First-principles data

| Crystal | Symmetry | System | Theory | Remark | Theoretical least direct gap [eV] | measured |
|---|---|---|---|---|---|---|
| Ba<sub>3</sub>P<sub>3</sub>O<sub>10</sub>Cl | No. 29 | - | DFT-LDA | - | 5.42 | - |
| Tm2S3 | Ia-3 | on the r2SCAN structure | B3LYP | 4f levels left out | 3.62 | - |
| antifluorite rubidium monoxide | No. 225 | - | r²SCAN | - | 2.48 | - |
| orthorhombic germanium selenide | - | r2SCAN+rVV10 optimized structure | QSGW | - | 1.73 | smallest direct gap = 1.21 eV (orthorhombic layered, 300 K, photoreflectance) |
| thorium oxyselenide | No. 129 | r2SCAN-optimized structure | DD-RSH-CAM with spin-orbit coupling | - | 1.53 | band gap = 1.65 eV (single crystal, single-crystal optical absorption) |
| K<sub>3</sub>Ta<sub>2</sub>AsS<sub>11</sub> | No. 9 | r2SCAN-optimized structure | G₀W₀@r2SCAN, plus r2SCAN's shift by spin-orbit coupling | - | 3.38 | optical gap = 2.21 eV (powder, electronic absorption spectroscopy) |
| lithium metaborate | No. 14 | - | BEEF-vdW | - | 5.49 | optical gap = 7.56 eV (vacuum-UV transmission cutoff) |
| green phase BaDy<sub>2</sub>CuO<sub>5</sub> | - | - | HSE06+D3 | 4f levels left out | 3.79 | - |